{"compound": "SrCo3O5", "space_group": "Cmcm", "method": "r2SCAN meta-GGA", "average volume per atom [Å^3/atom]": 10}
{"compound": "monoclinic Li6NIBr2", "space_group": "C2/m", "method": "r2SCAN meta-GGA", "average volume per atom [Å^3/atom]": 20}
{"compound": "U3Pt3Sn4", "space_group": "I-43d", "method": "DFT (PBE)", "average volume per atom [Å^3/atom]": 23}
{"compound": "UPt2GaSi", "space_group": "P4/nmm", "method": "r2SCAN meta-GGA", "average volume per atom [Å^3/atom]": 18}
{"compound": "cubic potassium manganese fluoride", "expt.": "volume = 14.65 Å³/atom (293 K, diffraction)", "method": "DFT (PBE)", "average volume per atom [Å^3/atom]": 15}
{"compound": "CsB3Br3", "space_group": "Fm-3m", "method": "DFT (PBE)", "average volume per atom [Å^3/atom]": 31}
{"compound": "Y4Rh4Si7", "space_group": "Cmcm", "method": "r2SCAN meta-GGA", "average volume per atom [Å^3/atom]": 18}
{"compound": "monoclinic Li3FeNbO5", "space_group": "Cm", "method": "HSE06 hybrid DFT", "average volume per atom [Å^3/atom]": 10}